Calculated properties

When AuCu3Sn4 in C2/m (-1.5% biaxial strain in the (001) plane) is calculated with PBEsol (remark: doubtful), the mean in-plane stress, positive in tension is -2.497 GPa.

When CoZn in P6/mmm (no spin) is calculated with PBEsol (remark: doubtful: it includes the strain energy of another functional's geometry), the energy relative to the ferromagnetic start is 124.2 meV per Co atom.

We ran PBE on NiFe2O4 in Fd-3m (at 5 GPa) and found that its net moment is 0.6 μB per atom. Measurements on NiFe2O4 (spinel, Fd-3m) at ambient pressure find a saturation moment per atom of 0.329 μB (low temperature).

We ran PBEsol on orthorhombic ordered In0.25Ga0.75P0.5As0.5 in Pmm2, orthorhombic (+1% (001) biaxial strain) and found that its volume is 23 Å³ per atom.

We ran GLLB-SC on cubic cesium tin bromide in Pm-3m, cubic and found that its mean electron mass is 0.16 electron masses.

When rhombohedral CdCuO2 in R3m, rhombohedral is calculated with PBE, the density is 6.069 g/cm³, the mean distance to the nearest neighbour is 2.039 Å, the lattice constant a is 3.406 Å, the lattice constant c is 16.99 Å and the mean distance from the Cu site to its 4 nearest neighbours is 2.015 Å.

We ran PBEsol on AlB2-type ScB2 in P6/mmm (-0.5% uniaxial strain along [1-100]) and found that its volume is 10 Å³ per atom. As measured, unstrained ScB2 (P6/mmm) has a volume of 10.08 Å³/atom (diffraction).

When monoclinic trinickel tetraselenide (+4.5% (010) biaxial strain) is calculated with SevenNet-0 (machine-learned potential), the volume is 17 Å³ per atom. As measured, unstrained Ni3Se4 (C2/m) has a volume of 16.79 Å³/atom (diffraction).